Task: estimate the r2SCAN+rVV10 result for La10Bi3Te3 [P-62m].
Answer: volume 33 Å^3/atom

Q: What does PBEsol give for NiRhSb₆ [C2/m, monoclinic]?
A: The shear modulus is 45 GPa and the Young's modulus is 115 GPa.

Q: What does RPBE give for NdRh₃Sb₂ [C2/m, monoclinic] (remark: −0.03 eV on another face)?
A: The Ead of O using RPBE is -0.60 eV.

Task: estimate the r²SCAN result for DySiO [R-3m, rhombohedral].
Answer: shear modulus 72 GPa and Young's modulus 179 GPa

Q: What does RPBE give for hexagonal palladium monotelluride (compare: mixture)?
A: The RPBE equilibrium volume is 22.65 Å^3/atom and the RPBE formation energy is -0.315 eV atom⁻¹.
When it is measured, the volume is 21.17 Å³/atom (diffraction) and the formation enthalpy is -37.7 kJ/mol (kotulskite, 298.15 K).

Q: What does r²SCAN give for the Gd₂GeO₅(10-1) surface [P2₁/c, monoclinic]?
A: The E_surf is 0.8 J/m^2.

Task: estimate the r²SCAN result for the LaAg₂Ga₃(11-21) surface [P6/mmm, hexagonal].
Answer: E_surf 0.9 J/m^2

Task: estimate the r2SCAN+rVV10 result for the (011) surface of CoIn2 [Fddd].
Answer: E_surf 0.9 J/m^2

Q: What does r²SCAN give for Zr4O [R-3]?
A: The volume is 19 Å^3/atom.

Q: What does r²SCAN give for Ti3O [P-31c]?
A: The shear modulus is 52 GPa and the Young's modulus is 142 GPa.

Task: estimate the r²SCAN result for the point defect V_In⁰ in LaAu₄In₂ [I4/mmm, tetragonal].
Answer: ΔM_tot per vacancy 0.00 Bohr magnetons

Q: What does r2SCAN+rVV10 give for the (100) surface of MgCd2Se3 [Imm2]?
A: The E_surf is 0.5 J/m^2.

Q: What does HSE06 give for lithium metatitanate [C2/c, monoclinic]?
A: The theoretical band gap is 4.1 eV.

Task: estimate the r²SCAN result for Sr₂RuNbO₆ [I4/m, tetragonal].
Answer: volume 13 Å^3/atom

Task: estimate the r2SCAN+rVV10 result for the Sr₃As₄(100) surface [Fdd2, orthorhombic].
Answer: E_surf 0.7 J/m^2

Task: estimate the r²SCAN result for the Bi₁₇In₆SbO₃₆(110) surface [P1, triclinic].
Answer: E_surf 0.3 J/m^2